DFT results

Task: estimate the r²SCAN+rVV10 result for rhombohedral tellurium trioxide (R-3c).
Answer: bulk modulus K 119 GPa

Task: estimate the DFT-r2SCAN result for orthorhombic Mo2MgO5 (Cmcm).
Answer: bulk modulus K 154 GPa

Task: estimate the DFT-r2SCAN result for orthorhombic WVO4 (Pbcn).
Answer: bulk modulus K 237 GPa

Q: What does r²SCAN+rVV10 give for Y2NICl2 (C2/m)?
A: The bulk modulus K is 25 GPa.

Task: estimate the DFT-r2SCAN result for orthorhombic Sn2NiLa3 (Pnma).
Answer: bulk modulus K 53 GPa

Task: estimate the DFT-r2SCAN result for orthorhombic NbSi (Cmcm).
Answer: bulk modulus K 196 GPa

Task: estimate the DFT-r2SCAN result for orthorhombic Co2FeEr2 (Immm).
Answer: bulk modulus K 100 GPa

Task: estimate the DFT-r2SCAN result for monoclinic Sc8As4Se3 (C2/m).
Answer: bulk modulus K 82 GPa

Task: estimate the r²SCAN+rVV10 result for InP3O9 (Cc).
Answer: bulk modulus K 52 GPa

Task: estimate the DFT-r2SCAN result for tetragonal Ga2Ti6N (P4/mmm).
Answer: bulk modulus K 142 GPa

Q: What does r²SCAN+U give for clinopyroxene MnCaGe2O6?
A: The bulk modulus K is 101 GPa.

Q: What does r²SCAN+U give for Ba2SrY2Cu2PtO10 (C2/m)?
A: The bulk modulus K is 116 GPa.

Q: What does DFT-r2SCAN give for tetragonal LiMnO2 (I41/amd)?
A: The bulk modulus K is 113 GPa.

Task: estimate the r²SCAN+rVV10 result for rhombohedral Al2CS (R-3m).
Answer: bulk modulus K 60 GPa

Task: estimate the r²SCAN+D4 result for monoclinic C6H8N10 (P2_1/c).
Answer: bulk modulus K 18 GPa

As measured, GeTe (R3m) has a bulk modulus of 36.7 GPa (resonant ultrasound spectroscopy at room temperature).
Q: What does DFT-r2SCAN give for α-GeTe (R3m)?
A: The bulk modulus K is 32 GPa.